Simulation summary

r2SCAN gives TlLuS2 [P-3m1] a calculated band gap of 0.8 eV.
r2SCAN gives tetragonal Sr2Bi [I4/mmm] a calculated band gap of 0.0 eV.
HSE06 predicts that Ac2ZnHfO6 [I4/m] has a calculated band gap of 4.9 eV.
HSE06 predicts that hexagonal Na2CdPb [P63/mmc] has a calculated band gap of 0.0 eV.
HSE06 gives monoclinic Li4GeO3(O2) [C2/m] a calculated band gap of 4.3 eV.
r2SCAN predicts that rhombohedral Ti3Pt4Sb4 [R3m] has a calculated band gap of 0.0 eV.
HSE06 predicts that monoclinic KBiIn2O6 [C2/m] has a calculated band gap of 3.1 eV.
r2SCAN+rVV10 predicts that cubic CsTl3Cl4 [Im-3m] has a calculated band gap of 2.7 eV.
an optimally tuned hybrid predicts that hexagonal Ca4OCl6 [P63mc] has a calculated band gap of 8.0 eV.
HSE06 gives cubic Rb2NaMoF6 [Fm-3m] a calculated band gap of 4.5 eV.
r2SCAN gives rhombohedral Sr2AuP [R-3m] a calculated band gap of 0.6 eV.
r2SCANh gives monoclinic LiBO2 [P21] a calculated band gap of 7.0 eV. As measured, LiBO2 (P21/c) has an optical gap of 7.56 eV (vacuum-UV transmission cutoff).
HSE06 predicts that cubic BaSnO3 [Pm-3m] has a calculated band gap of 2.5 eV. As measured, BaSnO3 (Pm-3m) has a band gap of 3.1 eV (perovskite).
r2SCAN predicts that InN has a calculated band gap of 0.0 eV. Measurements on InN (P63mc) find a band gap of 0.7 eV (approximate).
r2SCAN gives tetragonal TaO(AsO4) [P4/n] a calculated band gap of 4.2 eV.
HSE06 predicts that Zr3Pt4Sb4 [I-42m] has a calculated band gap of 1.4 eV.
r2SCAN+rVV10 gives Mg3CdTe4 [P-43m] a calculated band gap of 2.4 eV. Measurements on Mg3CdTe4 (alloy, F-43m) find a band gap of 2.8 eV (film).
HSE06 gives rhombohedral Ba2PI [R-3m] a calculated band gap of 1.9 eV.
r2SCANh predicts that YAc2O4(N3) [Cmmm] has a calculated band gap of 3.8 eV.
DD-RSH-CAM with spin-orbit coupling predicts that orthorhombic Li2HfS3 [Immm] has a calculated band gap of 2.3 eV.
r2SCAN gives orthorhombic Y3Os8B6 [Fmmm] a calculated band gap of 0.0 eV. When Y3Os8B6 (Fmmm) is measured, the band gap is 0 eV (a metal, no gap).
r2SCAN+rVV10 predicts that tetragonal LiPtAuZn [I4/mmm] has a calculated band gap of 0.0 eV.
r2SCAN+rVV10 gives RaCd2I4F2 [R-3m] a calculated band gap of 2.9 eV.
HSE06 gives hexagonal SrICl [P-62m] a calculated band gap of 4.8 eV.
PBE predicts that orthorhombic SrPdPb [Pnma] has a calculated band gap of 0.0 eV.
HSE06 predicts that orthorhombic Ba3Fe2O7 [Cmcm] has a calculated band gap of 0.9 eV.
DD-RSH-CAM with spin-orbit coupling predicts that monoclinic SrAu2ThO4 [C2/m] has a calculated band gap of 4.5 eV.
r2SCAN+U predicts that monoclinic Ba2CeBiO6 [C2/m] has a calculated band gap of 0.0 eV.
HSE06 predicts that CsB3O5 [Cc] has a calculated band gap of 7.0 eV. When CsB3O5 (P212121) is measured, the optical gap is 7.42 eV (absorption edge).
r2SCAN+U predicts that monoclinic Li3Ni4Al3O10 [Pm] has a calculated band gap of 2.5 eV.
HSE06 predicts that hexagonal Rb2BaAs2 [P63/mmc] has a calculated band gap of 0.8 eV.
r2SCAN+rVV10 predicts that Tl4CdTe3 [Iba2] has a calculated band gap of 0.5 eV.